Relaxed structures from a DFT study of interstitial K in CeO2 (Fm-3m)

They can include metastable forms and reference structures, such as a clean host or a free molecule. Learned potentials proposed many of the starting structures, and made any amorphous part.

A periodic cell (Ce20KO40, charge +1), relaxed in r2SCAN:
61
Lattice="-2.7188 5.4377 8.1565 8.1565 5.4377 2.7188 -8.1565 5.4377 -2.7188" pbc="T T T"
O -6.805 6.8 -1.397
O -4.092 6.792 -1.353
O -4.091 4.067 -1.322
Ce -2.718 2.719 -0.003
Ce -5.439 5.458 0.025
Ce -2.72 8.156 -0.002
O -1.346 4.067 1.316
O 1.352 4.074 1.321
O -6.742 6.752 1.314
O -1.345 6.792 1.347
O -1.344 9.518 1.347
O -4.069 4.081 1.371
O 4.063 4.08 1.367
O -4.038 6.807 1.37
O 1.367 6.801 1.392
O 4.066 6.806 1.396
O -4.037 9.505 1.37
O 1.369 9.512 1.393
Ce 0.008 2.717 2.551
Ce -2.691 5.417 2.718
Ce 2.718 5.417 2.743
K -8.158 8.156 2.716
Ce -5.274 8.154 2.724
Ce -0.014 8.155 2.701
Ce -2.692 10.894 2.717
O -1.402 4.123 4.019
O 1.416 4.121 4.032
O 6.811 6.806 4.034
O -1.403 12.191 4.018
O -4.041 6.8 4.067
O -1.345 6.821 4.076
O 1.359 6.82 4.09
O 4.089 6.794 4.09
O -4.044 9.511 4.068
O -1.346 9.492 4.076
O 1.358 9.49 4.091
O -9.574 9.555 4.121
O -6.755 9.562 4.131
O -4.114 12.236 4.083
Ce 0.002 5.602 5.435
Ce -2.733 8.155 5.449
Ce 2.735 8.156 5.422
Ce 0 10.711 5.435
Ce -5.465 10.854 5.433
Ce -2.889 13.595 5.425
O -4.089 6.793 6.778
O -1.358 6.818 6.78
O 1.347 6.822 6.793
O -4.087 9.519 6.779
O -1.357 9.489 6.78
O 1.344 9.493 6.792
O 4.042 9.512 6.802
O -4.118 12.245 6.781
O -1.412 12.187 6.837
O 1.408 12.194 6.848
Ce -2.716 10.894 8.125
Ce 0.014 8.155 8.169
Ce 2.692 10.894 8.151
Ce -0.008 13.593 8.32
O 4.036 9.505 9.499
Ce 5.439 10.854 10.845

A periodic cell (Ce39KO78, charge +1), relaxed in r2SCAN:
118
Lattice="-8.1565 5.4377 8.1565 -8.1565 -8.1565 5.4377 8.1565 5.4377 8.1565" pbc="T T T"
O -1.359 -1.359 1.359
Ce -2.72 0.005 2.721
O -4.027 1.314 4.025
O -4.074 -4.077 4.078
O -4.086 -1.391 4.089
O -1.363 -1.359 4.082
O -1.322 1.365 4.087
O 1.369 1.359 4.076
Ce -5.438 -5.421 5.445
Ce -2.705 -2.735 5.443
Ce -5.438 -0.163 5.438
Ce 0.019 -0.016 5.445
K -5.439 2.719 5.437
Ce -2.553 2.72 5.437
Ce 2.718 2.719 5.437
O -6.796 -6.802 6.791
O -6.798 -4.092 6.799
O -4.078 -4.092 6.8
O -6.79 -1.399 6.791
O -4.085 -1.398 6.79
O -1.361 -1.358 6.797
O -6.849 1.306 6.843
O -4.028 1.308 6.845
O -1.321 1.369 6.791
O 1.368 1.358 6.798
O -6.85 4.124 6.849
O -4.029 4.126 6.849
O -1.322 4.074 6.788
O 1.368 4.079 6.798
O 4.067 4.079 6.799
Ce -8.138 -5.444 8.139
Ce 2.718 5.42 8.137
Ce -5.438 -2.737 8.174
Ce -8.156 0.003 8.152
Ce -2.72 0.003 8.152
Ce 0.019 2.727 8.173
Ce -2.72 5.434 8.154
Ce -5.438 2.72 8.32
O -9.478 -4.087 9.52
O -6.788 -4.076 9.516
O -4.088 -4.076 9.515
O -9.519 -1.36 9.516
O -6.795 -1.353 9.51
O -4.081 -1.353 9.511
O -1.357 -1.36 9.516
O -9.514 1.364 9.516
O -6.792 1.371 9.549
O -4.085 1.37 9.549
O -1.363 1.364 9.517
O 1.359 1.374 9.514
O -1.361 4.079 9.514
O 1.361 4.085 9.522
O 4.076 4.085 9.521
O -6.79 4.072 9.555
O -4.086 4.072 9.556
Ce -8.138 -2.702 10.868
Ce -2.739 -2.701 10.868
Ce -10.861 0.017 10.87
Ce -5.438 -0.007 10.892
Ce -0.015 0.017 10.87
Ce -8.172 2.725 10.892
Ce -2.705 2.725 10.892
Ce 2.718 2.703 10.868
Ce 0.001 5.443 10.877
Ce -5.438 5.455 10.894
O -9.519 -1.358 12.23
O -6.799 -1.361 12.22
O -4.078 -1.361 12.22
O -1.358 -1.358 12.23
O -12.242 -1.325 12.224
O -9.517 1.36 12.235
O -6.802 1.36 12.234
O -4.074 1.36 12.235
O -1.36 1.36 12.234
O 1.354 1.36 12.235
O 1.366 4.046 12.245
O -6.798 4.081 12.248
O -4.078 4.08 12.248
O -1.357 4.078 12.239
O -4.089 6.797 12.233
O -1.398 6.802 12.243
O 1.308 6.751 12.181
Ce -8.171 -0.005 13.577
Ce -2.705 -0.005 13.577
Ce -5.438 2.727 13.577
Ce -0.015 2.703 13.599
Ce -2.739 5.421 13.6
Ce -0.168 8.157 13.594
O -12.237 -1.365 14.947
O -6.79 -1.352 14.912
O -4.086 -1.352 14.914
O -6.791 1.349 14.92
O -4.085 1.35 14.92
O -1.399 6.807 14.948
O -1.399 9.511 14.944
O -9.514 -1.358 14.955
O -1.361 -1.359 14.954
O -9.513 1.356 14.953
O -1.363 1.356 14.953
O -6.795 4.073 14.959
O -4.08 4.074 14.959
O -1.357 4.08 14.952
O -4.088 6.796 14.953
Ce -5.438 0 16.148
Ce -10.895 -0.007 16.296
Ce -8.156 2.716 16.317
Ce -2.72 2.717 16.317
Ce -5.438 5.457 16.295
Ce -2.739 8.164 16.329
Ce 0 10.871 16.31
O -6.848 1.413 17.624
O -4.028 1.414 17.626
O -9.555 1.351 17.678
O -6.79 4.119 17.679
O -4.086 4.119 17.678
O -4.078 6.812 17.67
Ce -5.438 2.884 19.03
O -6.79 4.111 20.38

A periodic cell (Ce20KO40, charge +1), relaxed in HSE06:
61
Lattice="-2.7188 5.4377 8.1565 8.1565 5.4377 2.7188 -8.1565 5.4377 -2.7188" pbc="T T T"
O -6.813 6.803 -1.405
O -4.103 6.79 -1.352
O -4.091 4.061 -1.315
Ce -2.718 2.717 -0.002
Ce -5.443 5.466 0.039
Ce -2.72 8.155 -0.003
O -1.346 4.061 1.309
O 1.343 4.071 1.313
O -6.733 6.749 1.306
O -1.334 6.79 1.345
O -1.335 9.521 1.345
O -4.067 4.084 1.381
O 4.054 4.083 1.368
O -4.031 6.813 1.371
O 1.376 6.803 1.4
O 4.064 6.812 1.404
O -4.03 9.499 1.371
O 1.376 9.509 1.4
Ce 0.006 2.718 2.521
Ce -2.677 5.408 2.721
K -8.157 8.156 2.716
Ce -5.243 8.155 2.722
Ce -0.015 8.156 2.695
Ce -2.678 10.905 2.721
Ce 2.714 5.406 2.757
O -1.41 4.125 4.01
O 1.425 4.124 4.026
O 6.811 6.812 4.028
O -1.409 12.187 4.01
O -4.034 6.802 4.059
O -1.334 6.823 4.079
O 1.356 6.821 4.1
O 4.089 6.791 4.1
O -4.036 9.508 4.06
O -1.336 9.49 4.079
O 1.355 9.489 4.1
O -9.583 9.56 4.127
O -6.747 9.564 4.14
O -4.122 12.24 4.091
Ce 0 5.618 5.435
Ce 2.74 8.156 5.419
Ce -0.001 10.692 5.435
Ce -5.479 10.847 5.429
Ce -2.913 13.592 5.428
Ce -2.739 8.155 5.45
O -4.09 6.791 6.769
O -1.354 6.821 6.769
O 1.335 6.824 6.789
O -4.09 9.522 6.769
O -1.355 9.488 6.77
O 1.335 9.491 6.79
O 4.036 9.508 6.811
O -1.423 12.184 6.844
O -4.125 12.25 6.781
O 1.411 12.189 6.859
Ce -2.713 10.903 8.113
Ce 2.678 10.904 8.148
Ce 0.016 8.157 8.175
Ce -0.007 13.594 8.348
O 4.03 9.499 9.499
Ce 5.444 10.846 10.831

A periodic cell (Ce20KO40, net moment 1 μB), relaxed in HSE06 with forces of up to 0.11 eV/Å left:
61
Lattice="-2.7188 5.4377 8.1565 8.1565 5.4377 2.7188 -8.1565 5.4377 -2.7188" pbc="T T T"
O -6.825 6.799 -1.4
O -4.125 6.794 -1.356
O -4.097 4.063 -1.332
Ce -2.72 2.718 -0.018
Ce -5.442 5.468 0.036
Ce -2.714 8.154 -0.004
O -4.069 4.079 1.348
O -1.356 4.057 1.286
O 1.332 4.074 1.32
O -6.714 6.758 1.312
O 4.031 4.078 1.363
O -4.025 6.809 1.363
O -1.328 6.795 1.375
O 1.376 6.808 1.421
O 4.061 6.809 1.387
O -4.022 9.504 1.364
O -1.328 9.519 1.372
O 1.375 9.504 1.417
Ce -0.001 2.719 2.517
Ce -2.683 5.412 2.719
K -8.175 8.156 2.713
Ce -5.247 8.156 2.721
Ce -0.015 8.156 2.709
Ce -2.684 10.9 2.719
Ce 2.716 5.405 2.754
O 1.447 4.116 4.033
O -1.341 4.169 3.954
O 6.801 6.813 4.008
O -4.169 12.19 4.037
O -1.352 12.154 3.963
O -4.026 6.819 4.054
O -1.33 6.833 4.095
O 1.362 6.818 4.108
O 4.088 6.794 4.072
O -4.026 9.498 4.053
O -1.332 9.487 4.092
O 1.36 9.493 4.109
O -6.728 9.556 4.12
O -9.523 9.597 4.17
Ce 0.002 5.623 5.441
Ce -2.737 8.155 5.446
Ce 2.746 8.157 5.423
Ce 0.001 10.689 5.444
Ce -5.47 10.846 5.423
Ce -2.88 13.592 5.426
O 3.994 9.567 6.748
O -4.091 6.8 6.759
O -1.366 6.824 6.776
O 1.315 6.824 6.799
O -4.092 9.504 6.755
O -1.364 9.48 6.775
O 1.317 9.488 6.8
O -4.169 12.194 6.838
O 1.431 12.194 6.839
O -1.358 12.141 6.896
Ce -2.723 10.902 8.115
Ce 2.688 10.902 8.14
Ce 0.003 8.155 8.176
Ce -0.01 13.592 8.347
O 3.985 9.545 9.55
Ce 5.433 10.846 10.834

A periodic cell (Ce20KO40, charge +1), relaxed in DD-RSH-CAM:
61
Lattice="-2.7188 5.4377 8.1565 8.1565 5.4377 2.7188 -8.1565 5.4377 -2.7188" pbc="T T T"
O -6.817 6.804 -1.41
O -4.104 6.787 -1.355
O -4.085 4.057 -1.317
Ce -2.718 2.717 -0.002
Ce -5.447 5.472 0.043
Ce -2.72 8.155 -0.003
O -1.352 4.057 1.311
O 1.339 4.071 1.309
O -6.735 6.748 1.303
O -1.333 6.788 1.348
O -1.334 9.523 1.348
O -4.07 4.086 1.382
O 4.053 4.085 1.365
O -4.034 6.817 1.365
O 1.38 6.804 1.405
O 4.07 6.816 1.402
O -4.032 9.496 1.365
O 1.381 9.509 1.405
Ce 0 2.718 2.511
Ce -2.672 5.402 2.725
K -8.157 8.156 2.716
Ce -5.233 8.155 2.717
Ce -0.016 8.156 2.694
Ce -2.673 10.911 2.725
Ce 2.71 5.399 2.761
O -1.413 4.126 4.012
O 1.423 4.124 4.023
O 6.806 6.815 4.03
O -1.413 12.187 4.012
O -4.029 6.802 4.054
O -1.331 6.824 4.079
O 1.356 6.822 4.103
O 4.085 6.789 4.101
O -4.031 9.508 4.055
O -1.333 9.49 4.079
O 1.355 9.488 4.103
O -9.581 9.56 4.13
O -6.744 9.565 4.138
O -4.127 12.24 4.096
Ce 0.001 5.627 5.435
Ce 2.741 8.156 5.419
Ce -0.001 10.683 5.435
Ce -5.483 10.84 5.426
Ce -2.924 13.593 5.433
Ce -2.74 8.155 5.45
O -4.087 6.789 6.768
O -1.355 6.821 6.766
O 1.332 6.825 6.79
O -4.086 9.524 6.768
O -1.356 9.486 6.767
O 1.332 9.491 6.79
O 4.031 9.508 6.815
O -1.42 12.183 6.847
O -4.122 12.254 6.787
O 1.415 12.189 6.857
Ce -2.709 10.909 8.108
Ce 2.674 10.911 8.144
Ce 0.016 8.157 8.176
Ce -0.002 13.594 8.358
O 4.033 9.496 9.505
Ce 5.448 10.839 10.827

A periodic cell (Ce20KO40, net moment 1 μB), relaxed in DD-RSH-CAM:
61
Lattice="-2.7188 5.4377 8.1565 8.1565 5.4377 2.7188 -8.1565 5.4377 -2.7188" pbc="T T T"
O -6.83 6.804 -1.401
O -4.128 6.792 -1.359
O -4.091 4.058 -1.338
Ce -2.718 2.718 -0.022
Ce -5.445 5.473 0.042
Ce -2.715 8.156 -0.011
O -4.066 4.082 1.349
O -1.358 4.051 1.291
O 1.327 4.07 1.318
O -6.711 6.758 1.312
O 4.028 4.081 1.36
O -4.027 6.814 1.359
O -1.325 6.794 1.373
O 1.377 6.809 1.426
O 4.065 6.815 1.381
O -4.026 9.498 1.359
O -1.325 9.516 1.374
O 1.377 9.503 1.426
Ce -0.006 2.718 2.516
Ce -2.678 5.411 2.72
K -8.183 8.156 2.712
Ce -5.243 8.156 2.721
Ce -0.017 8.156 2.712
Ce -2.678 10.9 2.72
Ce 2.712 5.4 2.76
O 1.446 4.116 4.033
O -1.348 4.17 3.957
O -4.018 6.816 4.05
O 6.798 6.822 4.01
O -1.349 12.141 3.958
O -4.173 12.174 4.026
O -1.328 6.83 4.097
O 1.36 6.818 4.115
O 4.09 6.793 4.068
O -4.019 9.495 4.05
O -1.328 9.482 4.096
O 1.36 9.493 4.116
O -6.723 9.555 4.117
O -9.515 9.608 4.181
Ce 0.001 5.63 5.445
Ce -2.736 8.155 5.447
Ce 2.752 8.156 5.418
Ce 0 10.681 5.445
Ce -5.473 10.843 5.416
Ce -2.891 13.593 5.428
O 3.983 9.575 6.745
O -4.09 6.802 6.753
O -1.366 6.828 6.772
O 1.313 6.827 6.797
O -4.089 9.509 6.753
O -1.366 9.482 6.772
O 1.313 9.485 6.797
O -4.169 12.19 6.849
O 1.434 12.196 6.836
O -1.357 12.138 6.898
Ce -2.72 10.905 8.112
Ce 2.684 10.906 8.134
Ce 0.004 8.156 8.174
Ce -0.013 13.593 8.357
O 3.987 9.559 9.566
Ce 5.437 10.844 10.831
